Simulation summary

| Crystal | Space group | Case | Theory | Remark | Result | lab value |
|---|---|---|---|---|---|---|
| Ca2Au2AsP | P3m1 | - | r²SCAN | doubtful | V/N 22 Å^3/atom | - |
| Cs2KInCl4 | P2/m | - | r²SCAN | - | ρ_calc 3.146 g cm⁻³; ⟨dNN⟩ 3.267 Å; length of lattice vector a 8.163 Å; unit-cell edge length b 4.707 Å; lattice constant c 8.174 Å; β (conventional cell) 109.3 ° | - |
| HfNbCAl | P63mc | - | MACE-MPA-0 (machine-learned potential) | - | elastic stiffness coefficient c44 100.5 GPa; Poisson's ratio (Voigt–Reuss–Hill average) 0.250; longitudinal sound speed in the polycrystalline material 5.832 km/s; transverse sound velocity vt of the polycrystalline aggregate 3.366 km/s; Debye temperature ΘD from the average sound velocity 443.6 K | - |
| ZrS | P4/nmm | +0.8% biaxial strain in the (110) plane | r²SCAN | - | V/N 18 Å^3/atom | unstrained ZrS (P4/nmm): volume 19.88 Å³/atom (diffraction) |
| Mg2HfZrCu4 | P4/mmm | - | r²SCAN | - | theoretical electronic band gap 0.0 eV | - |
| SrMgIn2Al | I-4m2 | - | PET-OMAD-S (machine-learned potential) | - | V/N 26 Å^3/atom | - |
| Hg3Ga3TeSe2I3 | P31m | - | PET-MAD-S 1.6+D3(BJ) (machine-learned potential) | - | VRH shear modulus G 14.49 GPa; modulus of elasticity (Hill average) 36.50 GPa; max. Γ phonon freq. (computed cell) 254.3 cm^-1; formation energy referenced to the P3m1 phases of HgGaTeI and HgGaSeI -0.059 meV/atom; Poisson's ratio (Voigt–Reuss–Hill average) 0.260 | - |
| Hf3S2Se3Te | P3m1 | -2.4% biaxial strain in the (0001) plane, other dimensions held | DFT-LDA | - | electronic DOS in a window of about ±0.2 eV centered on the Fermi energy 0.196 states/eV per atom; strain energy per atom 13.08 meV/atom; average in-plane normal stress (+ tensile, − compressive) -4.146 GPa | - |
| SrCO3 | Imm2 | on the lattice of BaCO3 | HSE | - | theoretical electronic band gap 5.6 eV | - |
| Mg2Zn6S5Se3 | P3m1 | on the lattice of Cd2Zn6S5Se3 | GGA-PBEsol | - | theoretical electronic band gap 1.5 eV | - |
| Mg2GeO4 | Imma | - | r²SCAN | - | CBM effective mass 0.34 m_e | - |
| Al3GaGeO8 | Cm | - | GGA-PBEsol | doubtful | hole effective mass (harmonic mean over directions) 4.070 m_e | - |
| TiRu3 | P63/mmc | on the lattice of MoRu3 | MACE-MPA-0 (machine-learned potential) | - | lowest ω_opt(Γ) (< 0 if imaginary) 41.09 cm^-1 | - |
| K2NaZnF6 | I4/m | - | HSE | - | ΔHf -2.4 eV atom⁻¹ | - |
| TaNiCuSi2 | I-4m2 | - | SevenNet-0 (machine-learned potential) | - | lowest ω_opt(Γ) (< 0 if imaginary) 40.09 cm^-1 | - |
| MgInGa4O8 | F-43m | - | HSE | - | electronic DOS in a window of about ±0.4 eV centered on the Fermi energy 0.082 states/eV per atom; formation energy referenced to the F-43m phases of MgGa5O8 and MgIn5O8 -3.303 meV/atom | - |